TaNi3 (space group Pmmn) (-2.4% uniaxial strain along [001]) was studied in PET-OMat-S (machine-learned potential), where its mean atomic volume equals 12 Å³/atom. Experiment gives unstrained TaNi3 (Pmmn) a volume of 12.22 Å³/atom (diffraction).

HfSi₃O₈ (space group C2/m) was studied in DFT (PBE) (remark: doubtful: it includes the strain energy of another functional's geometry), where its ΔHf equals -2.8 eV atom⁻¹.

Within DFT (PBEsol), Sc₂GaN₃ (space group P3̄m1) (-1% biaxial strain in the (0001) plane) is found to have an E_strained − E_unstrained of 3.708 meV/atom and a half-trace of the in-plane stress tensor (compression negative) of -5.360 GPa.

Within rVV10, Y₃In₅N₈ (space group Cmm2) (+1.2% biaxial strain in the (001) plane) (remark: doubtful) is found to have a harmonic average of the effective mass of holes over crystal directions of 0.537 mₑ.

Within PET-OMAD-S (machine-learned potential), Ti2GeSi3 (space group P2/c) (+3% biaxial strain in the (001) plane) is found to have a mean atomic volume of 15 Å³/atom.

Within DFT (PBE), GaAl₄BN₆ (space group Cm) (at 3 GPa) is found to have an average electron effective mass of 0.36 mₑ.

Sc2GaBi3 (space group P-6m2) (on the lattice of Sc2AlBi3) was studied in DFT (PBE), where its average nearest-neighbour interatomic distance equals 3.002 Å and its ⟨d⟩ from the Ga site to its 8 NNs equals 3.129 Å.

Within MACE-MPA-0 (machine-learned potential), CSi₅ (space group P3m1) is found to have a ΔHf of 0.3 eV atom⁻¹.

GaVTe4 (space group P2/m) was studied in PW91, where its net spin moment equals 0.0 Bohr magnetons per atom.

Within DFT (PBE), Sn2Si3Ge5 (space group Imm2) (+1% biaxial strain in the (001) plane) is found to have a computed bandgap of 0.0 eV.

Within GFN1-xTB (tight binding), GaP (space group R-3m) (-1% biaxial strain in the (11-20) plane) is found to have a mean atomic volume of 23 Å³/atom. As measured, unstrained GaP (F-43m) has a volume of 20.24 Å³/atom (diffraction).

Within PET-OMat-S (machine-learned potential), MnFePd₃Co₃ (space group Amm2) is found to have a mean atomic volume of 13 Å³/atom.

Within r2SCAN+SOC, Au₃In₄Sn₂ (space group P3̄m1) (+2.25% uniaxial strain along [0001], other dimensions held) is found to have a DOS within ~0.2 eV of EF of 0.332 states/eV per atom.

Pt₃PdSi₄ (space group Pm) was studied in SevenNet-l3i5 (machine-learned potential), where its lowest optical phonon frequency at Γ (imaginary shown as negative) equals -34.72 cm^-1.

Within MACE-MPA-0 (machine-learned potential), CaTiO₂S (space group P4/mmm) is found to have a ΔHf of -2.6 eV atom⁻¹.

GaIn₂N₃ (space group Cmcm) was studied in rev-vdW-DF2, where its mean atomic volume equals 14 Å³/atom.